* Tl3AsSe3 (R3m), on the r2SCAN+rVV10 structure: an optimally tuned hybrid with spin-orbit coupling calculated smallest direct gap 0.97 eV [experimental value: band gap 1.3 eV]
* Cd12Ge17B8O58 (P-4, #81): r2SCAN calculated smallest direct gap 2.89 eV
* SrHI3O9 (P21/c), on the r2SCAN structure: r²SCAN0 calculated smallest direct gap 5.59 eV
* CsTmZnTe3 (cesium thulium zinc telluride) (Cmcm, #63): r²SCAN+D4 (remark: 4f levels left out) calculated smallest direct gap 1.76 eV
* marcasite-type RuAs2 (Pnnm), on the r2SCAN structure: mBJ calculated smallest direct gap 1.03 eV
* CdSb-type zinc monoarsenide: HSE06 calculated smallest direct gap 1.42 eV
* tetragonal BiOI (P4/nmm): SCAN calculated smallest direct gap 2.07 eV [experimental value: smallest direct gap 1.94 eV (298 K, optical absorption)]
* c-trizirconium tetranitride (I-43d, #220), using the r²SCAN-relaxed structure: CAM-B3LYP calculated smallest direct gap 4.39 eV [experimental value: band gap 1.6 eV (cubic (c-Zr3N4))]
* tetradymite-type Sb2Te2Se: r²SCAN+rVV10, corrected for spin-orbit coupling calculated smallest direct gap 0.08 eV [experimental value: band gap 0.34 eV (296 K, optical transmission)]
* tetragonal thallium indium telluride (I4/mcm, #140): HSE06+D3 calculated smallest direct gap 0.87 eV
* zinc disulfide (ZnS2) (Pa-3, #205), using the r²SCAN-relaxed structure: TASK calculated smallest direct gap 2.27 eV
* Cs2AgVS4 (cesium silver vanadium sulfide) (Fddd, #70): PBE0 calculated smallest direct gap 3.38 eV
* Ba3Dy2P4S16 (Pbcn, #60): rVV10 (remark: 4f levels left out) calculated smallest direct gap 2.19 eV
* cotunnite (lead dichloride), cell and ions relaxed in r2SCAN+rVV10: r²SCANh calculated smallest direct gap 5.04 eV [experimental value: band gap 4.86 eV (probably a direct gap, at an unstated temperature, from optical spectra, on microcrystals embedded in NaCl)]
* Pb4Ga4GeS12 (P-42_1c, #114), using the r²SCAN-relaxed structure: HSE06 calculated smallest direct gap 3.25 eV [experimental value: band gap 2.28 eV (optical absorption edge)]
* NaCl-type caesium fluoride, using the r²SCAN-relaxed structure: G0W0 from PBE calculated smallest direct gap 9.22 eV
* calcium tantalum oxynitride (CaTaO2N) (Pmc2_1, #26): PBE0 calculated smallest direct gap 3.56 eV [experimental value: CaTaO2N (perovskite, Pnma): band gap 2.4 eV]
* α-aluminium oxide (R-3c, #167), using the r²SCAN-relaxed structure: HSE06 with spin-orbit coupling calculated smallest direct gap 8.10 eV [experimental value: band gap 8.7 eV (hR10, ceramic, >99% purity)]
* rock-salt CaSe (Fm-3m), on the r2SCAN+rVV10 structure: B3LYP calculated smallest direct gap 4.46 eV [experimental value: smallest direct gap 4.9 eV (NaCl structure, 2 K, at X)]
* Cs2In2(Te4O10)(TeO3)2 (P-1, #2), using the r²SCAN-relaxed structure: an optimally tuned hybrid with spin-orbit coupling calculated smallest direct gap 5.28 eV
* Ca5(BO3)3F (Cm, #8): revTPSS calculated smallest direct gap 4.45 eV
* monoclinic CuMnO2: rev-vdW-DF2 calculated smallest direct gap 0.75 eV
* BiSeI (Pnma), on the r2SCAN+rVV10 structure: HISS calculated smallest direct gap 2.45 eV [experimental value: BiSeI (Pnma): smallest direct gap 1.39 eV (film, room-temperature photoluminescence peak)]
* CsNbB2O6 (Pmn2_1, #31): BEEF-vdW calculated smallest direct gap 3.78 eV
* langasite-type catangasite: revPBE calculated smallest direct gap 4.01 eV
* Ba4Ru3O10 (barium ruthenium oxide) (Cmce, #64): r²SCAN+D4 calculated smallest direct gap 0.47 eV
* La10OSe14 (I41/acd), on the r2SCAN+rVV10 structure: G0W0 from HSE06 calculated smallest direct gap 2.79 eV
* α-copper thiocyanate: OFR2 calculated smallest direct gap 2.37 eV [experimental value: CuSCN (rhombohedral beta-CuSCN, R3m): smallest direct gap 3.84 eV (film, UV-vis absorption)]
* β-gallium monosulfide (P6_3/mmc, #194), cell and ions relaxed in r2SCAN+rVV10: G0W0 from PBE calculated smallest direct gap 2.86 eV [experimental value: smallest direct gap 3.05 eV]
* orthorhombic zinc germanium dinitride (Pna2_1, #33), using the r²SCAN-relaxed structure: mTASK calculated smallest direct gap 2.74 eV [experimental value: band gap 3.3 eV (orthorhombic, direct)]
* Ba2YGaTe5 (barium yttrium gallium telluride) (Cmc2_1, #36): rev-vdW-DF2 calculated smallest direct gap 0.28 eV [experimental value: band gap 1.08 eV (powder, diffuse reflectance)]
* monoclinic thallium gallium selenide (C2/c, #15): r²SCAN+rVV10 calculated smallest direct gap 1.61 eV